DFT results

## Ca₃PCl₃ perovskite, -3% biaxial strain in the (001) plane
LDA results
computed lowest direct band-gap energy E_dir: 1.384 eV

## w-aluminum nitride, +1% biaxial strain in the (0001) plane
GGA-PBE results
atomic volume: 11 Å3/atom
observed: unstrained AlN (P63mc): volume 10.43 Å³/atom (diffraction)

## AlGaN₂ (R-3m)
SevenNet-l3i5 (machine-learned potential) results
atomic volume: 9 Å3/atom

## antifluorite lithium sulfide (Fm-3m), at 3 GPa
GGA-PBEsol results
wavenumber of the lowest-lying optical phonon at the Brillouin zone centre (negative if imaginary): 373.7 1/cm
average lattice thermal conductivity at 300 K: 19.98 W/(m K)
mean κ_lat of the monoisotopic crystal at T = 300 K: 21.02 W/(m K)